First-principles data

DFT-r2SCAN run on Ti2VCN2 (#139) finished: largest atom-resolved magnetic moment = 0.67 μ_B, μ_0M_s = 0.00 T, magnitude of the spin polarization at the Fermi level = 0.00 %, magnetic energy difference ΔE = E_other − E_FM (lowest-energy other order) = -26 meV per magnetic atom
r2SCAN+U run on V4SiO6 (Pnma) finished: largest atom-resolved magnetic moment = 2.05 μ_B, μ_0M_s = 0.00 T, magnetic energy difference ΔE = E_other − E_FM (lowest-energy other order) = -476 meV per magnetic atom
DFT-PBEsol run on WMn2Be (#225) finished: largest atom-resolved magnetic moment = 1.06 μ_B, μ_0M_s = 0.49 T, magnitude of the spin polarization at the Fermi level = 80 %, magnetic energy difference ΔE = E_other − E_FM (lowest-energy other order) = 45 meV per magnetic atom
DFT-r2SCAN run on Ni15Au6Si (#143) (remark: the magnetic order is undecided) finished: largest atom-resolved magnetic moment = 0.86 μ_B, μ_0M_s = 0.40 T, magnitude of the spin polarization at the Fermi level = 61 %, magnetic energy difference ΔE = E_other − E_FM (lowest-energy other order) = 1 meV per magnetic atom
DFT-r2SCAN run on Mn4Pd9In3 (#139) finished: largest atom-resolved magnetic moment = 4.25 μ_B, μ_0M_s = 0.02 T, magnitude of the spin polarization at the Fermi level = 22 %, magnetic energy difference ΔE = E_other − E_FM (lowest-energy other order) = -11 meV per magnetic atom
DFT-r2SCAN run on XA-type Fe2CoSi finished: largest atom-resolved magnetic moment = 2.81 μ_B, μ_0M_s = 1.42 T, magnitude of the spin polarization at the Fermi level = 13 %, magnetic energy difference ΔE = E_other − E_FM (lowest-energy other order) = 126 meV per magnetic atom [expt.: saturation moment per atom = 1.3 μB (polycrystal, 1.8 K, SQUID magnetometry)]
DFT-r2SCAN run on Fe9GaGe2 (P63/mmc) finished: largest atom-resolved magnetic moment = 2.67 μ_B, μ_0M_s = 1.81 T, magnitude of the spin polarization at the Fermi level = 18 %, magnetic energy difference ΔE = E_other − E_FM (lowest-energy other order) = 64 meV per magnetic atom
r2SCAN+U+rVV10 run on Cu17Al16Si4O42 (#8) (remark: the magnetic order is undecided) finished: largest atom-resolved magnetic moment = 0.74 μ_B, μ_0M_s = 0.04 T, magnitude of the spin polarization at the Fermi level = 100 %, magnetic energy difference ΔE = E_other − E_FM (lowest-energy other order) = -1 meV per magnetic atom
r2SCANh run on TlAg16Ga7B8O32 (I-4) finished: largest atom-resolved magnetic moment = 0.43 μ_B, μ_0M_s = 0.00 T
r2SCAN+U run on Ni2GeO4 (Imma) finished: largest atom-resolved magnetic moment = 1.70 μ_B, μ_0M_s = 0.00 T, magnetic energy difference ΔE = E_other − E_FM (lowest-energy other order) = -19 meV per magnetic atom [expt.: Ni2GeO4 (spinel, Fd-3m): ordered moment = 2.2 μB (for Ni, neutron diffraction)]
DFT-r2SCAN run on Ba3TiIr2O9 (P63/mmc) finished: largest atom-resolved magnetic moment = 0.48 μ_B, μ_0M_s = 0.12 T, magnitude of the spin polarization at the Fermi level = 95 %, magnetic energy difference ΔE = E_other − E_FM (lowest-energy other order) = 6 meV per magnetic atom
DFT-r2SCAN run on Ba4Ti2Nb10O17F2 (#139) finished: largest atom-resolved magnetic moment = 0.35 μ_B, μ_0M_s = 0.00 T, magnitude of the spin polarization at the Fermi level = 0.00 %, magnetic energy difference ΔE = E_other − E_FM (lowest-energy other order) = -17.9 meV per magnetic atom
DFT-r2SCAN run on NaPuO3 (Pnma) finished: largest atom-resolved magnetic moment = 2.75 μ_B, μ_0M_s = 0.51 T, magnetic energy difference ΔE = E_other − E_FM (lowest-energy other order) = 13 meV per magnetic atom
DFT-r2SCAN run on Ba2CeYTi2N6 (#2) (remark: the magnetic order is undecided) finished: largest atom-resolved magnetic moment = 0.89 μ_B, μ_0M_s = 0.06 T, magnetic energy difference ΔE = E_other − E_FM (lowest-energy other order) = 0.0 meV per magnetic atom
DFT-r2SCAN run on V4Mn3Cu (#51) (remark: the magnetic order is undecided) finished: largest atom-resolved magnetic moment = 2.52 μ_B, μ_0M_s = 0.00 T, magnitude of the spin polarization at the Fermi level = 0.00 %
r2SCAN+U run on Co2Ge3TaO12 (#35) finished: largest atom-resolved magnetic moment = 0.92 μ_B, μ_0M_s = 0.00 T, magnetic energy difference ΔE = E_other − E_FM (lowest-energy other order) = -3 meV per magnetic atom
DFT-r2SCAN run on Dy2Ru2O7 (#227) (remark: 4f moments left out; the magnetic order is undecided) finished: largest atom-resolved magnetic moment = 1.17 μ_B, μ_0M_s = 0.00 T
DFT-r2SCAN run on W2CoSn (#139) finished: largest atom-resolved magnetic moment = 1.59 μ_B, μ_0M_s = 0.35 T, magnitude of the spin polarization at the Fermi level = 23 %, magnetic energy difference ΔE = E_other − E_FM (lowest-energy other order) = 5 meV per magnetic atom
r2SCAN+U run on Rb2TiCl4 (C2/c) (remark: the magnetic order is undecided) finished: largest atom-resolved magnetic moment = 1.60 μ_B, μ_0M_s = 0.00 T, magnetic energy difference ΔE = E_other − E_FM (lowest-energy other order) = 0.0 meV per magnetic atom
r2SCAN+U run on CuV2O6 (#2) finished: largest atom-resolved magnetic moment = 0.71 μ_B, μ_0M_s = 0.00 T, magnetic energy difference ΔE = E_other − E_FM (lowest-energy other order) = -3 meV per magnetic atom [expt.: CuV2O6 (triclinic, P-1): ordered moment = 0.7 μB (for Cu, 0 K, powder neutron diffraction with NMR extrapolation)]
r2SCANh run on CuTi15O32 (C2/m) (remark: the magnetic order is undecided) finished: largest atom-resolved magnetic moment = 1.11 μ_B, μ_0M_s = 0.06 T
DFT-r2SCAN run on Ta2ReCoAl2 (#12) finished: largest atom-resolved magnetic moment = 1.40 μ_B, μ_0M_s = 0.20 T, magnitude of the spin polarization at the Fermi level = 25 %, magnetic energy difference ΔE = E_other − E_FM (lowest-energy other order) = 10 meV per magnetic atom
DFT-r2SCAN run on Mn2Ni3Ga (#12) finished: largest atom-resolved magnetic moment = 3.74 μ_B, μ_0M_s = 1.51 T, magnitude of the spin polarization at the Fermi level = 9 %, magnetic energy difference ΔE = E_other − E_FM (lowest-energy other order) = 25 meV per magnetic atom
r2SCAN+rVV10 run on Cu2ReCl6 (#14) finished: largest atom-resolved magnetic moment = 1.72 μ_B, μ_0M_s = 0.00 T, magnetic energy difference ΔE = E_other − E_FM (lowest-energy other order) = -31 meV per magnetic atom